Computed values

Crystal & Space group & Theory & Average volume per atom [Å3/atom] & observed \\
\hline
TiNb5CN5 & No. 99 & PET-OMat-S (machine-learned potential) & 10.9 & - \\
β-tin Ge & - & GFN1-xTB (tight binding) & 19.2 & Ge (Fd-3m): volume = 22.63 Å³/atom (diffraction) \\
Cd2MgTe3 & No. 119 & DFT (PBE) & 35.4 & - \\
NbMoO5 & No. 38 & PET-OMat-S (machine-learned potential) & 14.1 & - \\